CaZn2 in Imma by r²SCAN → formation enthalpy -0.32 eV/atom; vs observed: formation enthalpy -22.5 kcal/mol, or -0.325 eV/atom (298 K)
tetragonal Sc2Co2In in P4/mbm, No. 127 by r²SCAN → formation enthalpy -0.29 eV/atom
Cs2SnI6 in Fm-3m by r2SCAN+rVV10 → atomic volume 43.8 A^3/atom; vs observed: volume 43.67 Å³/atom (293 K, diffraction)
hexagonal Gd3Mg5Ag in P-62m, No. 189 by GGA-PBE → calculated density 4.92 g/cm3, cohesive energy Ec 2.45 eV/atom, total density of states (TDOS) at EF 0.98 per eV per atom